First-principles data

r2SCAN+rVV10 predicts that FeCr2O4 [Fd-3m] has an elastic stiffness c33 of 259 GPa, an elastic stiffness c44 of 79.2 GPa and an elastic stiffness c66 of 79.2 GPa. Experiment gives it a C44 of 117 GPa (chromite, spinel, single crystal, 298 K).

DFT-HSE06 gives yttrium nickel borocarbide [No. 139] an elastic stiffness c33 of 254 GPa, an elastic stiffness c44 of 68.1 GPa and an elastic stiffness c66 of 123 GPa. Measurements on YNi2B2C (I4/mmm) find a C33 of 261 GPa (single crystal, 300 K, resonant ultrasound spectroscopy), a C44 of 64.3 GPa (77 K, ultrasonic phase method) and a C66 of 142 GPa (300 K, ultrasound).